Nb6Mo5Al (space group C2/m), Zr substituting for Nb (next to 2 Al, 6 Mo and 6 Nb), 1 in 12
functional: LDA
remark: doubtful: it includes the strain energy of another functional's geometry
substitution energy E_sub: 0.1 eV

CdSe (space group P42/mnm, tetragonal)
functional: PBEsol
onset of the high-absorption region (α ≥ 10/μm): 2.410 eV
193 nm refractive index: 2.089
extinction coefficient at 193 nm: 1.880
observed: CdSe (hexagonal, 6mm, P63mc): refractive index = 2.54 (at 1150 nm, uniaxial)

As2O3, 2D slab
functional: HSE06
ionization potential: 6.8 eV

antifluorite Mg2Si
functional: SCAN
volume per atom: 21 Å3/atom
observed: volume = 21.22 Å³/atom (diffraction)

Ag5Al4(110) (space group I4/mmm, tetragonal), film thickness 12.3 Å
functional: vdW-DF3-opt1
remark: doubtful: it includes the strain energy of another functional's geometry
specific surface energy: 1.1 J/m2

I5In4Rb(110) (space group I4/m, tetragonal), film thickness 7.7 Å
functional: HISS
theoretical E_g: 3.3 eV

ClHNiO (space group Cm, monoclinic)
functional: r2SCAN
theoretical maximum bandgap in the neighbourhood of the Fermi energy: 2.206 eV
theoretical HOMO-LUMO energy gap ΔE_HL: 2.206 eV

Mg2VI6 (space group C2/m), sheet, 1 layer
functional: EV93
conduction band minimum below the vacuum level: 2.9 eV